First-principles data

With HSE06, we obtain for UPSe (P4/nmm) (+2.4% uniaxial strain along [001]) a net magnetization of 0.89 μB per atom. Experimentally, unstrained UPSe (I4/mmm) has a saturation moment per atom of 0.3433 μB (5 K, spontaneous moment from easy-axis magnetisation).